Computed values

Calculations on AlGaTa$_{4}$C$_{2}$ (space group Amm2) with r²SCAN yield an atomic volume of 14.3 Å³/atom.
Calculations on chalcopyrite MgSiP$_{2}$ (space group I-42d) with r²SCAN yield an atomic volume of 20.8 Å³/atom. In the lab, it shows a volume of 20.65 Å³/atom (diffraction).
Calculations on Hf2TiSiC4 (space group P3m1) with r²SCAN yield an atomic volume of 13.8 Å³/atom.
With LDA, we obtain for Ta$_{2}$BaO$_{6}$ (space group P-31m) an atomic volume of 15.0 Å³/atom.
With PET-OMat-S (machine-learned potential), we obtain for B2PAs (space group I-42d) an atomic volume of 12.8 Å³/atom.
With PET-OMat-S (machine-learned potential), we obtain for Al$_{2}$FeRu (space group Fm-3m) an atomic volume of 12.9 Å³/atom.
Calculations on NiCrLa$_{2}$O$_{6}$ (space group R-3) with r²SCAN yield an atomic volume of 11.6 Å³/atom.
With HSE, we obtain for NaKRb$_{2}$Cs$_{2}$As$_{2}$ (space group P3m1) an atomic volume of 40.9 Å³/atom.
With r²SCAN, we obtain for CdZnGe2O6 (space group C2/c) an atomic volume of 13.1 Å³/atom.
With EAM (force field), we obtain for Co$_{6}$TaTi (space group Pmm2) (remark: doubtful: it relaxed to a cell whose proportions differ from the given one's by over 8%) an atomic volume of 12.4 Å³/atom.
Calculations on YLaSi$_{2}$ (space group Amm2) with HISS+SOC yield an atomic volume of 23.7 Å³/atom.
With r²SCAN, we obtain for Sn$_{5}$Ag (space group Cmmm) an atomic volume of 25.6 Å³/atom.
With rVV10, we obtain for IrLi$_{2}$Br$_{6}$ (space group P-31m) an atomic volume of 24.9 Å³/atom.
Calculations on GaNb$_{2}$ (space group I4/mmm) with GGA-PBEsol yield an atomic volume of 16.7 Å³/atom.
Calculations on AlCuSeTe (space group Cc) with MS0 yield an atomic volume of 24.1 Å³/atom.
Calculations on SiO$_{2}$ (space group P6$_{3}$22) with SevenNet-0 (machine-learned potential) yield an atomic volume of 16.3 Å³/atom. Experimentally, SiO2 (P3121) has a volume of 12.62 Å³/atom (diffraction).